{"compound": "CaMnBi2", "space_group": "P4/nmm", "system": "-1% biaxial strain in the (110) plane", "experiment": "unstrained CaMnBi2 (P4/nmm): volume = 28.05 Å³/atom (diffraction)", "method": "PBEsol", "volume per atom [Å³ per atom]": 25.6}
{"compound": "W3MoSi8", "space_group": "C2/m", "method": "PBEsol", "volume per atom [Å³ per atom]": 13.4}
{"compound": "Sr2RuTaO6", "space_group": "P4/mmm", "system": "+1.6% biaxial strain in the (001) plane, other dimensions held", "method": "r²SCAN", "mean nearest-neighbour distance [Å]": 2.138, "shortest bond length from Sr to its first coordination sphere [Å]": 2.694, "largest Sr–ligand distance in the first coordination shell [Å]": 3.015}
{"compound": "Al4TeSe2S", "space_group": "P3m1", "method": "SevenNet-l3i5+D3(BJ) (machine-learned potential)", "G_VRH [GPa]": 11.51, "Hill-averaged Young's modulus [GPa]": 29.56, "C11 [GPa]": 68.94, "C12 [GPa]": 23.31, "C13 [GPa]": 7.26, "C33 [GPa]": 24.64}
{"compound": "Pb2PH", "space_group": "P3m1", "method": "vdW-DF-cx", "ΔEf [eV/atom]": 0.24}
{"compound": "Ga4As3P", "space_group": "P-43m", "method": "GFN1-xTB (tight binding)", "G_VRH [GPa]": 32.41, "Hill-averaged Young's modulus [GPa]": 82.52, "C11 [GPa]": 91.38, "C12 [GPa]": 45.27, "C44 [GPa]": 40.71, "VRH Poisson's ratio": 0.273}
{"compound": "zinc telluride", "system": "biaxial ε∥ = +2.4%, (001) plane", "experiment": "unstrained ZnTe (sphalerite, F-43m): electronic permittivity = 7.28", "method": "PBE", "remark": "doubtful", "average ε∞": 9.336}
{"compound": "Sr2ZrTiO6", "space_group": "Pmm2", "method": "SevenNet-0+D3(BJ) (machine-learned potential)", "ΔEf [eV/atom]": -3.27}
{"compound": "Zn2Si", "space_group": "Fd-3m", "method": "PBEsol", "remark": "without LO-TO splitting", "highest phonon wavenumber at q = 0 (without LO–TO splitting) [cm⁻¹]": 300}
{"compound": "AuAg3", "space_group": "Pmmn", "system": "uniaxially strained by -2.4% along [010]", "method": "PET-OMat-S (machine-learned potential)", "energy relative to the unstrained structure [meV per atom]": 3.149, "uniaxial stress σ (positive in tension) [GPa]": -2.368}
{"compound": "Ru5Pt", "space_group": "P-6m2", "method": "r²SCAN", "N(E) within ~0.2 eV of EF [states/eV per atom]": 0.900}
{"compound": "Mg3Cd3Sb4", "space_group": "P-42m", "system": "at 6 GPa", "method": "PBEsol", "volume per atom [Å³ per atom]": 26.1}
{"compound": "Sn3Si", "space_group": "R3m", "method": "MACE-MPA-0 (machine-learned potential)", "ΔEf [eV/atom]": 0.11}
{"compound": "Ti2Ni2GeSi", "space_group": "P21/m", "method": "PBEsol", "remark": "doubtful: the average over energy may be far from the value at the Fermi level itself, and can even change the other way", "N(E) within ~0.4 eV of EF [states/eV per atom]": 0.539}
{"compound": "Ca2MnMoO6", "space_group": "R-3m", "method": "PBE+U", "maximum atom-resolved spin moment [Bohr magnetons]": 4.540}
{"compound": "neodymium aluminate perovskite", "space_group": "R-3c", "system": "with the lattice vectors of LaAlO3", "method": "PBE", "maximum atom-resolved spin moment [Bohr magnetons]": 2.833}
{"compound": "AlB5N6", "space_group": "Amm2", "method": "revTPSS", "remark": "doubtful: it includes the strain energy of another functional's geometry", "ΔEf [eV/atom]": -0.93}
{"compound": "FeNiB2", "space_group": "Pmn21", "system": "uniaxially strained by -0.75% along [100]", "method": "PBE", "energy relative to the unstrained structure [meV per atom]": 0.507, "uniaxial stress σ (positive in tension) [GPa]": -1.640}
{"compound": "NaLaZr2O6", "space_group": "I-42m", "method": "PBEsol", "remark": "doubtful", "average electron effective mass [m_0]": 1.37}
{"compound": "InAl2N3", "space_group": "Cmc21", "method": "PBEsol", "volume per atom [Å³ per atom]": 11.9}
{"compound": "GaBP2", "space_group": "P-4m2", "method": "revPBE", "B0 [GPa]": 100}
{"compound": "V2CN", "space_group": "P4/mmm", "system": "biaxial ε∥ = -0.8%, (110) plane", "method": "r²SCAN", "volume per atom [Å³ per atom]": 8.7}
{"compound": "Sn2GeSiO8", "space_group": "I-4", "method": "SevenNet-0 (machine-learned potential)", "lowest zone-center optical phonon frequency (negative if imaginary) [cm⁻¹]": 91.70}
{"compound": "HgZnSeTe", "space_group": "R3m", "system": "biaxial ε∥ = +1.2%, (0001) plane", "method": "PET-OMAD-S+D3(BJ) (machine-learned potential)", "remark": "without LO-TO splitting", "highest phonon wavenumber at q = 0 (without LO–TO splitting) [cm⁻¹]": 216}
{"compound": "CoCuAl2", "space_group": "P-6m2", "method": "PBEsol", "total magnetic moment per atom [μB/atom]": 0.19}
{"compound": "Na2O6IBr", "space_group": "Cm", "method": "PBEsol", "ΔEf [eV/atom]": -0.82}
{"compound": "SnHfSi2O8", "space_group": "P3m1", "system": "with the lattice vectors of SnGeSi2O8", "method": "PBE0@PBE", "calculated Eg^dir [eV]": 6.035}
{"compound": "Mg2SnGeO6", "space_group": "R3", "method": "SevenNet-l3i5 (machine-learned potential)", "ΔEf [eV/atom]": -2.09}
{"compound": "Cd4CuGaO6", "space_group": "P2/m", "system": "at 6 GPa", "method": "PBEsol", "N(E) within ~0.4 eV of EF [states/eV per atom]": 0.170}
{"compound": "Cs3Rb5O4", "space_group": "Cm", "system": "Cm ordering, 42% unlike pairs", "method": "PBEsol", "volume per atom [Å³ per atom]": 32.4}
{"compound": "Au4MgGe", "space_group": "P-6m2", "method": "PBE", "N(E) within ~0.2 eV of EF [states/eV per atom]": 0.355}
{"compound": "YSc2InN4", "space_group": "I-4m2", "system": "-1.2% biaxial strain in the (110) plane", "method": "PBE", "volume per atom [Å³ per atom]": 12.6}